Computed values

We ran HSE06+D3 on CuHgSeBr (Pmma) and found that its calculated smallest direct gap is 1.99 eV, its calculated density is 7.03 g/cm³ and its signed distance to the hull of all other phases (positive above) is 13 meV per atom. In the lab, CuHgSeBr (orthorhombic) shows a density of 6.9 g/cm³ (X-ray density from lattice parameters, X-ray diffraction). When F7HfMnRb (Cm) is calculated with r2SCAN+U, the V/N is 15 Å^3/atom. We ran DFT (r2SCAN) on Co2N4Sr3 (I4/mmm) and found that its V/N is 17 Å^3/atom. When MnO4Pt (I41md) (element: Mn) is calculated with PBEsol+U+V, the mean Hubbard parameter U from linear-response calculations is 7.66 eV, the linear-response inter-site V averaged over the ligands is 1.34 eV and the d-state share of the valence band edge calculated with PBEsol+U+V is 19 %. When Al2La2Mg (Cmmm) is calculated with DFT (r2SCAN), the calculated band-gap energy is 0.0 eV. When K2Li2GeO4 (P-1) is calculated with DFT (r2SCAN), the V/N is 14 Å^3/atom. When Ag4MgSnTe4 (Cm) is calculated with HSEsol, the calculated band-gap energy is 0.9 eV. We ran DFT (r2SCAN) on InO6Sr2Ta (Fm-3m) and found that its V/N is 14 Å^3/atom. Experiment gives it a volume of 13.84 Å³/atom (diffraction). When EuO6SbTi (P312) is calculated with DFT (r2SCAN), the V/N is 13 Å^3/atom. When L10 AuCu (P4/mmm) is calculated with DFT (PBE), the E_form is -0.1 eV/atom. In experiments on it, the formation enthalpy is -18 kJ/mol (at 320 K, by liquid tin solution calorimetry). We ran r2SCAN+rVV10 on KAuCl2 (I4/mcm) and found that its calculated density is 4.79 g/cm³, its signed distance to the hull of all other phases (positive above) is 54 meV per atom and its E_coh is 3.13 eV/atom. When FeK4O12Te3 (R-3m) is calculated with DFT (r2SCAN), the largest site-resolved magnetic moment is 3.82 Bohr magnetons, the saturation magnetisation μ_0M_s is 0.00 T and the energy gain of the FM state over the most stable alternative spin configuration is -68 meV per magnetic atom. When LuTl3 (Pm-3m) (wavelength: 633, thickness: 10) is calculated with DFT (r2SCAN), the minimum principal-axis plasma energy ħω_p,min is 6.96 eV, the power reflection coefficient at 633 nm is 80 %, the localised surface plasmon Q factor (−ε_1/ε_2) for 633 nm light is 1.42, the lightness index L* is 89, the a* value is 1 and the colour coordinate b* is 7. When CrF2 (P21/c) is calculated with r2SCAN+U, the E_form is -2.7 eV/atom. Measurements on CrF2 (P21/c) find a formation enthalpy of -780.7 kJ/mol (298.15 K, critical assessment of measured equilibria). When Ba2MoO6Pr (C2/m) is calculated with r2SCAN+U (remark: 4f moments left out), the net magnetization is 0.0 μB/atom. When AlHPbSr (P3m1) is calculated with r2SCANh, the V/N is 23 Å^3/atom. When CuMgI3 (P-3m1) is calculated with r2SCAN with spin-orbit coupling, the r2SCAN spin splitting at the valence band maximum is 0.000 meV, the Rashba parameter at the VBM (r2SCAN) is 0.00 eV Å, the CB-edge spin splitting Δ_c from r2SCAN is 0.000 meV, the Rashba parameter at the conduction band minimum (r2SCAN) is 0.00 eV Å and the valley splitting at the valence band maximum (r2SCAN) is 0.000 meV. When CaNNa (F-43m) is calculated with DFT (r2SCAN), the net magnetization is 0.0 μB/atom. When CrO3Pb (Pnma) is calculated with r2SCAN+U, the E_form is -1.7 eV/atom. We ran DFT (r2SCAN) on B2EuO6Zr (P-31c) (remark: the magnetic order is undecided) and found that its largest site-resolved magnetic moment is 6.77 Bohr magnetons, its saturation magnetisation μ_0M_s is 0.67 T and its energy gain of the FM state over the most stable alternative spin configuration is 0.0 meV per magnetic atom. When BiInSe3 (Cmc21) is calculated with G0W0 with spin-orbit coupling, the calculated band-gap energy is 1.4 eV. When BiInSe3 (alloy, R-3m) is measured, the band gap is 0.85 eV (film, optical). When AuBa2LiSb2 (Pmmn) is calculated with r2SCAN+rVV10, the calculated density is 6.46 g/cm³, the signed distance to the hull of all other phases (positive above) is 7 meV per atom and the E_coh is 3.68 eV/atom. We ran r2SCAN+U on LiMn3O6 (Pmn21) and found that its calculated band-gap energy is 1.0 eV. We ran r2SCAN+rVV10 on Ag3Na2S3Tl (P21/m) and found that its E_form is -0.5 eV/atom.